First-principles data

Compound, Space group, Method, Volume [Å³/atom], measured
matlockite-type BaFI, P4/nmm, PET-OMat-S (machine-learned potential), 31, volume 28.74 Å³/atom (diffraction)